Simulation summary

Na5Sr2N (sodium strontium nitride) [R-3m, rhombohedral]; r2SCAN meta-GGA; formation energy -0.25 eV/atom
monoclinic LaTaO4 [P2_1/c, monoclinic]; HSE06 hybrid DFT; volume 13.6 Å³/atom [measured: volume = 13.59 Å³/atom (diffraction)]
Ta3C2N [P6_3/mmc, hexagonal]; r2SCAN meta-GGA; bulk modulus 336 GPa
MgO (magnesium oxide) [Fm-3m, cubic], temperature: 300; Boltzmann equation in PET-OMat, on a structure that the potential relaxed and DFT didn't; mean lattice thermal conductivity at 300 K by the Boltzmann equation in a learned potential 44.90 W/(m K); lattice thermal conductivity in its best direction at 300 K by the Boltzmann equation in a learned potential 44.90 W/(m K); lattice thermal conductivity in its worst direction at 300 K by the Boltzmann equation in a learned potential 44.90 W/(m K); ratio of the best direction's lattice thermal conductivity to the worst's at 300 K by the Boltzmann equation in a learned potential 1.00; mean lattice thermal conductivity with one isotope of each element at 300 K by the Boltzmann equation in a learned potential 49.66 W/(m K); mean width of the phonons, as a share of their frequency, at 300 K by the Boltzmann equation in a learned potential 0.93 % [measured: thermal conductivity = 60 W/(m K) (295 K)]
ZnB4N4(0001) surface [P-3m1, trigonal]; r2SCAN meta-GGA; surface energy 0.06 J/m2
BaMg(TeO3)2 [Pnma], temperature: 300; r2SCAN meta-GGA; lattice thermal conductivity along c at 300 K by the Boltzmann equation in r2SCAN 0.88 W/(m K)
CsW(O2)F5(100) surface [C2, monoclinic]; r2SCAN+rVV10; ionization potential 7.44 eV
Ra2SiO4 [C2/m, monoclinic]; r2SCAN meta-GGA; formation energy -3.09 eV/atom